Q: What does r2SCAN give for Rh6LaSi4 in No. 187?
A: The density is 8.89 g/cm³, the energy above competing phases is -26 meV/atom, the cohesive energy is 6.05 eV/atom and the states at Fermi level is 0.31 per eV per atom.

Q: What does r2SCAN give for TlFeO2 in R-3c?
A: The largest atomic moment is 3.49 μB, the magnetisation is 0.00 T and the lead of parallel spins over the best other order is -443 meV per magnetic atom.

Q: What does HSE06 give for AcSiO2N in P21?
A: The computed band gap is 4.7 eV.

Q: What does r2SCAN give for Cu4Na3O8 in No. 2?
A: The density is 4.15 g/cm³, the energy above competing phases is 53 meV/atom, the cohesive energy is 3.75 eV/atom and the states at Fermi level is 0.34 per eV per atom.

Q: What does rev-vdW-DF2 give for Tl2O in R-3m?
A: The density is 9.94 g/cm³ and the energy above competing phases is -85 meV/atom.
Experimentally, it has a density of 10.36 g/cm³ (rhombohedral).

Q: What does r2SCAN give for CuTi2H2 in No. 139?
A: The density is 5.37 g/cm³, the energy above competing phases is 55 meV/atom, the cohesive energy is 3.92 eV/atom and the states at Fermi level is 0.61 per eV per atom.

Task: estimate the r²SCAN+U result for cubic elpasolite VKRb2F6 (remark: the magnetic order is undecided).
Answer: net moment 0.2 μB/atom

Task: estimate the HSEsol result for CuErBaSe3 in No. 63 (remark: 4f levels left out).
Answer: computed least direct gap 1.96 eV

Task: estimate the HSE06 result for TaYSr2O6 in No. 87.
Answer: net moment 0.0 μB/atom

Task: estimate the r²SCAN+rVV10 result for LiPbF3 in R-3.
Answer: density 5.93 g/cm³, energy above competing phases 175 meV/atom and cohesive energy 4.14 eV/atom

Q: What does r2SCAN give for LiLuF4 in I41/a?
A: The density is 6.24 g/cm³, the energy above competing phases is -23 meV/atom and the cohesive energy is 5.58 eV/atom.
In the lab, LiLuF4 (I41/a) shows a density of 6.15 g/cm³.

Q: What does r2SCAN give for RbWF7 in R3?
A: The volume is 17 Å³/atom.

Q: What does r²SCAN+U give for V2Cs7F11 in No. 174?
A: The density is 4.32 g/cm³ and the energy above competing phases is 211 meV/atom.

Task: estimate the HSEsol result for RbGeCl3 in No. 40.
Answer: computed least direct gap 4.57 eV, density 2.83 g/cm³ and energy above competing phases 6 meV/atom
Experiment gives RbGeCl3 (P21/m) an optical gap of 3.9 eV (powder, UV-visible absorption edge).

Q: What does HSE06 give for hexagonal delafossite ScCuO2?
A: The volume is 13 Å³/atom.
In experiments on ScCuO2 (P63/mmc), the volume is 12.78 Å³/atom (200 K, diffraction).

Task: estimate the PBE result for B20 ReSi.
Answer: density 12.89 g/cm³, energy above competing phases 36 meV/atom, cohesive energy 6.48 eV/atom and states at Fermi level 0.67 per eV per atom
In experiments on ReSi (P213), the density is 13.08 g/cm³ (cubic).